Calculated properties

NbZrHf2RbN5 [#160] by r²SCAN → mean atomic volume 13 A^3/atom
CaNaHO [#11] by r²SCAN+rVV10 → mean atomic volume 14 A^3/atom
radium telluride [#63] by HSE06+D3 → mean atomic volume 41 A^3/atom
Ti10Ge5N18 [#8] by r²SCAN → mean atomic volume 11 A^3/atom
Ta4Pt5Sn4Ge [I-4] by r²SCAN → mean atomic volume 21 A^3/atom
lanthanum hafnate [#4] by r²SCAN → mean atomic volume 14 A^3/atom
Ni2PtCu2Al5 [P4/mmm] by r²SCAN → mean atomic volume 13 A^3/atom
NdAg9Au17 [Imm2] by r²SCAN → mean atomic volume 18 A^3/atom
Pd6Mg6Ca6H [#174], treated as non-magnetic by r²SCAN → mean atomic volume 21 A^3/atom
Pd5Cs13C12 [#148] by r²SCAN → mean atomic volume 32 A^3/atom
Ti11Ba4O26 [#1] by r²SCAN → mean atomic volume 13 A^3/atom
potassium disilicate [#67] by r²SCAN → mean atomic volume 17 A^3/atom; vs observed: K2Si2O5 (Cc): volume = 15.15 Å³/atom (150 K, diffraction)
Sn2Zr2SbTe [#129] by r²SCAN+rVV10 → mean atomic volume 24 A^3/atom
HfInLaBaO6 [#7] by r²SCAN → mean atomic volume 14 A^3/atom
Ga2SiS2 [#164] by r²SCAN+D4 → mean atomic volume 21 A^3/atom
Ir2Ag2O7 [#227] by r²SCAN → mean atomic volume 12 A^3/atom